Simulation summary

## Zr3S4 [Cmmm]
GFN1-xTB (tight binding) results
mean atomic volume: 22 Å3/atom

## Sn2SO3 [R-3m]
GGA-PBEsol results
computed direct band gap: 1.809 eV

## YCsO2 [P4mm]
MACE-MPA-0 (machine-learned potential) results
mean atomic volume: 24 Å3/atom

## Ag5NiSn2 [Pm], -0.5% biaxial strain in the (100) plane
GGA-PBEsol results
maximum distance from Sn to its first-shell neighbors: 3.061 angstrom
strain along the (100) plane normal: 0.648 %

## hafnium(IV) sulfide, atomically thin sheet, under an in-plane biaxial strain of +3%
GGA-PBE results
remark: without LO-TO splitting
highest-frequency Γ mode without LO–TO splitting: 299 1/cm

## SnHfSrBaO6 [F-43m], -0.75% uniaxial strain parallel to [110]
GLLB-SC results
computed direct band gap: 7.080 eV

## hafnium(IV) telluride [P-3m1], -1.5% uniaxial strain parallel to [1-100]
r2SCAN+rVV10 results
remark: without LO-TO splitting
highest-frequency Γ mode without LO–TO splitting: 183 1/cm

## KLiH2Te2 [Pm], -0.8% uniaxial strain along [001]
GGA-PBE results
mean atomic volume: 29 Å3/atom

## InCuSi [I4mm]
PET-OMat-S (machine-learned potential) results
remark: doubtful: it includes the strain energy of another functional's geometry
formation energy per atom: 0.3 eV per atom

## HfV5CN5 [P3m1]
PET-OMAD-S (machine-learned potential) results
compression modulus: 289 GPa

## Co2MoTiSi2 [P21/m]
GGA-PBE results
electronic density of states near the Fermi level (within about 0.4 eV): 0.704 states/eV per atom

## zinc-blende ZnS, -2.4% uniaxial strain parallel to [110]
Stillinger-Weber (force field) results
mean atomic volume: 20 Å3/atom
experiment: unstrained ZnS (F-43m): volume = 19.09 Å³/atom (diffraction)